{"compound": "Pr3Ga3Ge2O10S3", "space_group": "P-62c, #190", "method": "BLYP", "volume [Å³/atom]": 16.7}
{"compound": "ilmenite nickel(II) titanate", "space_group": "R-3, #148", "method": "DFT-PBE", "spin moment of Ni [μB]": 1.50, "observed": "ordered moment = 2.25 μB (powder, for Ni, neutron diffraction)"}